First-principles data

Compound & Symmetry & System & Theory & Remark & Volume per atom [Å3/atom] & experiment \\
\hline
ZnIn$_{3}$BiTe$_{4}$ & P1, no. 1 & - & HSE06 & - & 35.6 & - \\
H$_{4}$GeNCl$_{3}$ & R3, no. 146 & at 2 GPa & rVV10 & - & 15.5 & - \\
SrPb2Te3 & P-3m1 & - & B3PW91 & - & 36.1 & - \\
Nb$_{2}$Ni & I4/mcm, no. 140 & - & PBEsol & - & 15.2 & - \\
CdO & Fm-3m & -0.75% biaxial strain in the (110) plane & mBEEF & - & 13.3 & unstrained CdO (Fm-3m): volume 12.94 Å³/atom (diffraction) \\
Hg$_{2}$Sn$_{4}$Se$_{5}$Te & P3m1, no. 156 & - & MACE-MPA-0 (machine-learned potential) & - & 27.2 & - \\
NiPtBr$_{6}$ & R$\bar{3}$, no. 148 & - & HSEsol & not the ground state & 23.8 & - \\
YSc3Al4Ge4 & Cm & - & PET-MAD-S 1.6 (machine-learned potential) & - & 18.5 & - \\
TaAl & P2$_{1}$/m, no. 11 & - & PET-OMAD-S (machine-learned potential) & - & 16.3 & - \\
VTiCN & R3m, no. 160 & at 7.5 GPa & optB88-vdW & - & 9.1 & - \\
SiBiTe$_{3}$ & R$\bar{3}$, no. 148 & - & PBEsol+D3(BJ) & - & 29.9 & - \\
CoPd2Si6 & P-3m1 & - & r2SCAN & - & 14.6 & - \\
ReMoS3Te & P3m1 & at 3 GPa & r²SCAN+D3(BJ)-ATM & - & 18.4 & - \\
La$_{2}$Ag$_{2}$O$_{5}$ & C2/m, no. 12 & - & PBEsol & - & 14.8 & - \\
tiemannite (mercury(II) selenide) & - & -2% biaxial strain in the (111) plane & MS1 & - & 28.8 & unstrained HgSe (F-43m): volume 27.98 Å³/atom (diffraction) \\
LaFeF$_{6}$ & Fm$\bar{3}$m, no. 225 & +0.8% biaxial strain in the (110) plane & PBEsol & - & 19.4 & - \\
ordered GaTe$_{0.5}$Se$_{0.5}$ & R3m, no. 160 & - & r²SCAN+D3(BJ) & - & 27.4 & - \\
AlRu$_{2}$B$_{2}$ & P4/mbm, no. 127 & - & vdW-DF3-opt2 & - & 10.3 & - \\
KSrMg$_{4}$ & F$\bar{4}$3m, no. 216 & - & PBEsol & - & 31.5 & - \\
Sc$_{4}$N$_{3}$ & Pm$\bar{3}$m, no. 221 & - & LAK & - & 13.4 & - \\
CsRbCaClI$_{3}$ & Imm2, no. 44 & - & PBEsol & - & 43.3 & - \\
NaHgPS$_{4}$ & I$\bar{4}$, no. 82 & - & PET-MAD-S 1.6+D3(BJ) (machine-learned potential) & - & 26.2 & - \\
CuIn & P63/mmc & - & LDA & - & 17.4 & - \\
CaHf2Ir2 & I4/mmm & - & HISS & - & 21.9 & - \\
SrSnO$_{3}$ (strontium tin oxide) & Cmcm, no. 63 & - & HISS & - & 13.0 & SrSnO3 (Pnma): volume 13.13 Å³/atom (diffraction) \\
CaScAu$_{2}$Ga$_{2}$ & P$\bar{3}$m1, no. 164 & at 2 GPa & r2SCAN & - & 19.6 & - \\
ordered InSe$_{0.75}$S$_{0.25}$ & R3m, no. 160 & - & HSE06+D3(BJ) & - & 27.4 & - \\
perovskite potassium zinc trifluoride & Pm$\bar{3}$m, no. 221 & - & MACE-MPA-0 (machine-learned potential) & - & 14.2 & volume 13.29 Å³/atom (diffraction) \\
Ba$_{2}$Mg$_{2}$AlGa$_{5}$ & C222, no. 21 & - & r²SCAN+D3(BJ)-ATM & - & 23.4 & - \\
Mg5S2Te3 & I-4m2 & - & r2SCAN & - & 28.8 & - \\
Cd$_{2}$Hg$_{3}$STe$_{4}$ & R3m, no. 160 & - & optPBE-vdW & - & 34.9 & - \\
In$_{2}$Ga$_{2}$As$_{3}$Sb & P3m1, no. 156 & at 1.5 GPa & r2SCAN & - & 26.5 & - \\